HSE06 hybrid DFT run on Nb₃TiB₄ (Cm, monoclinic) finished: ΔHf = -0.95 eV/atom
DFT (PBEsol) run on InLu₂La (P4/mmm, tetragonal) finished: mean density of states in a window of roughly ±0.2 eV centred on EF = 0.905 states/eV per atom, mean Fermi speed = 3.225 10⁵ m/s
r2SCAN meta-GGA run on PbMoY (P4/nmm, tetragonal), on the lattice of YMoGe finished: mean NN distance = 2.816 Å, average of the 9 shortest interatomic distances from the Pb site = 2.855 Å
TPSS run on hexagonal hafnium diboride finished: volume per atom = 9.8 Å³ per atom; vs measured: volume = 9.90 Å³/atom (diffraction)
DD-RSH-CAM run on Cs₃SO₄F (P4̄3m, cubic) finished: computed band-gap energy = 9.22 eV
PET-OMat-S (machine-learned potential) run on Nb2WRuC4 (P3m1) finished: modulus of rigidity (Hill average) = 151.9 GPa, Young's modulus (Voigt–Reuss–Hill average) = 390.1 GPa, elastic modulus C11 = 486.5 GPa, elastic modulus C12 = 199.9 GPa, elastic modulus C13 = 158.7 GPa, elastic modulus C33 = 723.2 GPa
DFT (PBEsol) run on Ca₂N₂H (C2/c, monoclinic) finished: ΔHf = -0.71 eV/atom
r2SCAN meta-GGA run on Na₂KPO₄ (I4̄2m, tetragonal) (remark: doubtful) finished: directionally averaged hole effective mass (harmonic mean) = 4.465 m_0
DFT (PBEsol) run on TiCu₄Te₄ (I4̄2m, tetragonal) finished: CBM effective mass = 0.80 m_0
rVV10 run on InSbSeTe₂ (C2/m, monoclinic) finished: volume per atom = 31.5 Å³ per atom
DFT (PBEsol) run on InAlLi₂SeS₃ (P1, triclinic) finished: compression modulus = 41 GPa
HSE06 hybrid DFT run on Sc2In2AlN5 (R3m), at 8 GPa finished: computed band-gap energy = 2.99 eV
MACE-MPA-0 (machine-learned potential) run on GeSi₁₀C (P3m1, trigonal), +1.5% biaxial strain in the (11-20) plane finished: lowest optical-branch frequency at the BZ center (negative for an imaginary mode) = 58.38 cm⁻¹
r2SCAN meta-GGA run on Zn₂ZrY (P4/mmm, tetragonal) finished: lattice parameter a = 3.435 Å, c lattice constant = 6.881 Å, ρ_calc = 6.357 g/cm3, mean NN distance = 2.931 Å, Zn–neighbour distance averaged over the 9 closest atoms = 2.993 Å
HSE06 hybrid DFT run on VTa₂C (P6₃/mmc, hexagonal), on the lattice of Ta2AlC finished: magnetic moment = 0.59 μ_B/atom
DFT-LDA run on GaFe₃Si₂ (P4/mmm, tetragonal) finished: mean density of states in a window of roughly ±0.4 eV centred on EF = 0.646 states/eV per atom
HSE06 hybrid DFT run on ZnHgS₂ (Pna2₁, orthorhombic) finished: lowest optical-branch frequency at the BZ center (negative for an imaginary mode) = 33.25 cm⁻¹
PET-OMAD-S (machine-learned potential) run on CsVOBrCl3 (P1) finished: lowest optical-branch frequency at the BZ center (negative for an imaginary mode) = 42.31 cm⁻¹
HSE06 hybrid DFT run on SnCdLi₂S₄ (I4̄2m, tetragonal) finished: computed lowest direct band-gap energy E_dir = 3.054 eV, directionally averaged hole effective mass (harmonic mean) = 0.607 m_0; vs measured: SnCdLi2S4 (Pmn21): band gap = 3.26 eV (powder, diffuse reflectance)
r2SCAN+rVV10 run on V3Mn6Al2Ga (Immm) (remark: doubtful) finished: magnetic moment = 1.07 μ_B/atom
r2SCAN meta-GGA run on BiYNa₂Te₃Se (Pm, monoclinic) finished: shortest center-to-vertex distance in the Bi coordination polyhedron = 3.030 Å, distance from Bi to its farthest first-shell neighbor = 3.139 Å
r2SCAN meta-GGA run on HgCd₄Se₅ (R3m, rhombohedral) finished: lowest optical-branch frequency at the BZ center (negative for an imaginary mode) = 19.02 cm⁻¹
DFT (PBEsol) run on AlGaInN₃ (Cm, monoclinic) finished: lowest optical-branch frequency at the BZ center (negative for an imaginary mode) = 135.0 cm⁻¹
B3PW91 run on GaSn3C3N (Pm) finished: computed lowest direct band-gap energy E_dir = 1.734 eV
HSE06@PBE run on YRbS₂ (R3̄m, rhombohedral), at 0.5 GPa finished: computed lowest direct band-gap energy E_dir = 4.031 eV
HSE06 hybrid DFT run on Hg₂Cd₅S₆Se (Imm2, orthorhombic) finished: computed lowest direct band-gap energy E_dir = 1.175 eV
DFT (PBEsol) run on MgAuCsTe₂ (Cmme, orthorhombic), +3% biaxial strain in the (010) plane (remark: without LO-TO splitting) finished: highest optical phonon frequency at Γ = 273 cm⁻¹
HISS run on TiZn₂Se₂S₂ (Fmm2, orthorhombic) finished: computed band-gap energy = 2.31 eV
HSE06 hybrid DFT run on CrB-type yttrium monosilicide, +0.8% uniaxial strain along [100] finished: mean density of states in a window of roughly ±0.2 eV centred on EF = 0.420 states/eV per atom, mean Fermi speed = 5.493 10⁵ m/s, E_strained − E_unstrained = 0.577 meV/atom, uniaxial stress σ (positive in tension) = 1.091 GPa
HSE12 run on TiGe (P2₁3, cubic), on the lattice of CrGe finished: mean density of states in a window of roughly ±0.2 eV centred on EF = 0.498 states/eV per atom
r2SCAN meta-GGA run on Ga₂In₂AsSb₃ (Pm, monoclinic) finished: Sb–neighbour distance averaged over the 4 closest atoms = 2.732 Å
PET-MAD-S 1.6 (machine-learned potential) run on KCs₃I₄ (Cmmm, orthorhombic) finished: ΔHf = -1.88 eV/atom